Computed values

At the r²SCAN level, rhombohedral Hf4Co3Rh in R-3m shows a m(Rh) of 0.33 μ_B. According to r²SCAN, orthorhombic Mg6IrAu5 in Cmmm has a 450 nm reflectance of 74 %, a 550 nm reflectance of 76 %, a 633 nm reflectance of 78 % and a 650 nm reflectance of 78 %. According to HSE, triclinic Ni2FeGeO6 in P1 has a calculated smallest direct gap of 2.06 eV. At the r²SCAN level, Mg3Ti2O7 in Cmc21 shows a bulk-to-shear modulus ratio of 1.91, a longitudinal wave speed cL of 8.66 km/s, a vt of 4.81 km/s, an average acoustic velocity of 5.36 km/s, a Debye temperature (ΘD) of 738 K and a minimum lattice thermal conductivity κ_min of 2.2 W/m-K. According to r²SCAN+U, orthorhombic BaFeO3 in Cmcm has an electric field gradient (EFG) Vzz at barium nuclei of 12.2 ×10²¹ V/m², an electric field gradient asymmetry η at the barium nucleus of 0.35, an abs(CQ) for Ba of 69.6 MHz, a highest zero-field quadrupole resonance frequency of the Ba nuclei of 35.5 MHz, an electric field gradient (EFG) Vzz at iron nuclei of 15.8 ×10²¹ V/m² and an electric field gradient asymmetry η at the iron nucleus of 0.10. At the r²SCAN level, monoclinic TiPt6Cu3 in P21/m shows a first-neighbor distance r(Pt–Cu) of 2.59 angstrom and a first-neighbor distance r(Ti–Pt) of 2.62 angstrom. At the r²SCAN level, Rb2PbNb2O7 in Imm2 shows a conduction-band effective mass along c of 0.62 m_e and a me*[100] of 2.5 m_e. According to r²SCAN, orthorhombic ZnAl5 in Cmmm has an elastic stiffness C11 of 148 GPa, an elastic stiffness C12 of 63.7 GPa, an elastic stiffness C13 of 58.0 GPa, an elastic stiffness C22 of 148 GPa, an elastic stiffness C23 of 65.8 GPa and an elastic stiffness C33 of 147 GPa. According to r²SCAN+U shifted to the HSE06 gap, monoclinic LiNiF4 in P21/c has an energy at which direct absorption first reaches 1 per micrometre of 3.18 eV, a calculated energy difference ΔE (absorption onset minus band gap) of 0.13 eV, an energy at which direct absorption first reaches 10 per micrometre of 3.23 eV, a direct absorption coefficient at 589 nm of 0.00 per μm and a theoretical maximum power conversion efficiency of a 0.5 μm thick solar cell from direct absorption of 2.8 %. According to r²SCAN + SOC, monoclinic K2Sn2Se5 in C2/c has a valence-band spin-splitting energy of 0.00 meV, a spin-splitting coefficient αVB of 0.00 eV Å, a magnitude of the conduction-band spin splitting of 0.00 meV and a spin-splitting strength α in the conduction band of 0.00 eV Å. At the r²SCAN+rVV10 level, triclinic C14H12O4 in P-1 shows a hydrostatic pressure coefficient of the energy gap of -40.8 meV/GPa, a calculated hydrostatic deformation potential of the gap (dE_g/dlnV) of 0.62 eV and a hydrostatic bulk modulus of 15.1 GPa. At the r²SCAN+rVV10 level, triclinic CuPt2F12 in P-1 shows a magnetization of 0.20 T and a P(EF) of -100 %. According to r²SCAN+rVV10, tetragonal BaHg3Sb in I4mm has a DOS at the Fermi level of 0.18 per eV per atom. According to r²SCAN+rVV10 shifted to the HSE06 gap, monoclinic CsKCdBr4 in P21/m has a static index of refraction (electronic only) of 1.72, an optical permittivity ε_opt of 2.97, a n(589 nm) of 1.76, a birefringence Δn at long wavelengths of 0.022, a birefringence at a wavelength of 589 nm of 0.022 and a constringence of 30. In experiments on MgSb2O6 (P42/mnm), the optical gap is 4.3 eV (powder, optical). At the r²SCAN level, byströmite (magnesium antimonate) shows a r2SCAN Eg w/o SOC of 2.12 eV. At the r²SCAN+U level, triclinic V5Sb(PO4)6 in P1 shows a density-of-states mass of conduction electrons of 8.6 m_e, a conduction band effective density of states Nc at 300 K of 6.3e+20 cm^-3, a spacing of the two lowest conduction bands in the spin channel of the CBM of 0.09 eV, an energy distance to the bottom of the conduction band of opposite spin of 0.97 eV, a hole effective mass of 32 m_e and a mdh* of 8.6 m_e. According to HSE, orthorhombic disulfur dichloride in Fdd2 has a calculated band gap of 3.8 eV. According to r²SCAN+U, trigonal CsFeCr2O8 in P-3 has an average net Bader charge per Cs atom of 0.93 e, an average net Bader charge per Fe atom of 2.05 e, an average net Bader charge per Cr atom of 2.22 e and an average net Bader charge per O atom of -0.93 e. At the r²SCAN+rVV10 level, orthorhombic BaIrSb2 in Cmcm shows an average net Bader charge per Ba atom of 1.27 e, an average net Bader charge per Ir atom of -1.09 e and an average net Bader charge per Sb atom of -0.09 e. According to r²SCAN, monoclinic AgCd(SO4)2 in C2/m has an electron effective mass perpendicular to the bc plane of 2.8 m_e, an electron effective mass along the b axis of 3.4 m_e and a conduction-band effective mass along c of 27 m_e. According to r²SCAN+rVV10, triclinic C17H14ClN3O4S in P-1 has an energy above the convex hull of 327 meV atom⁻¹, an atomization energy per atom of 4.99 eV per atom and a calculated density of 1.57 g/cm^3. According to r²SCAN, Cs2Rb3UO6 in C2/m has a net spin moment of 0.1 μB/atom. At the r²SCAN level, orthorhombic NaSiP in Cmcm shows a real relative permittivity (n² − k²) at 633 nm of 8.6 and an Im(ε) at 633 nm of 1.3. According to r²SCAN+rVV10, triclinic ErPSe4 in P-1 has a hole effective mass at 4° from the normal to the ac plane of 0.82 m_e, a hole eff. mass (2° from c) of 1.8 m_e and a mh at 4° to the (100) plane normal of 4.0 m_e. According to r²SCAN, Tm3PbC in Pm-3m (remark: metallic, and in good metals electrons carry most of the heat) has an electronic contribution to the thermal conductivity at 300 K (Wiedemann–Franz law) of 24 W/m-K, a bulk-to-shear modulus ratio of 1.30, a longitudinal wave speed cL of 4.10 km/s, a vt of 2.53 km/s, an average acoustic velocity of 2.79 km/s, a Debye temperature (ΘD) of 296 K and a minimum lattice thermal conductivity κ_min of 0.65 W/m-K. According to r²SCAN, monoclinic CuFeS4 in P2/m has an average volume per atom of 15 Å^3/atom. According to r²SCAN+rVV10, monoclinic HfSnSe4 in P2/m has a 450 nm reflectance of 27 %, a 550 nm reflectance of 32 %, a 633 nm reflectance of 36 % and a 650 nm reflectance of 36 %. According to r²SCAN, orthorhombic AgPdTe2 in Pmma has a volume-normalized absorption cross section of a small nanosphere in water (400–700 nm) of 34 μm²/μm³ and a volume-normalized absorption cross section of a small nanosphere in water (700–1350 nm) of 4.4 μm²/μm³. At the r²SCAN level, monoclinic YMgCo in C2/m shows a net spin moment of 0.0 μB/atom. According to r²SCAN+U, monoclinic ZnVO(SeO3)2 in P21/c has a bulk-to-shear modulus ratio of 1.56, a longitudinal wave speed cL of 4.20 km/s, a vt of 2.47 km/s, an average acoustic velocity of 2.74 km/s, a Debye temperature (ΘD) of 338 K and a minimum lattice thermal conductivity κ_min of 0.87 W/m-K. At the r²SCAN level, monoclinic Sr3Ga4Al2 in C2/m shows a mean imaginary part of the interband dielectric function from 800 to 2500 nm of 23. At the r²SCAN level, Ba3Pd2Al9 in Immm shows an Im ε_inter at ħω = 0.5 eV of 35, an Im ε_inter at ħω = 0.75 eV of 35, an Im ε_inter at ħω = 1 eV of 28, an Im ε_inter at ħω = 1.25 eV of 24, an Im ε_inter at ħω = 1.5 eV of 24 and an Im ε_inter at ħω = 2 eV of 22.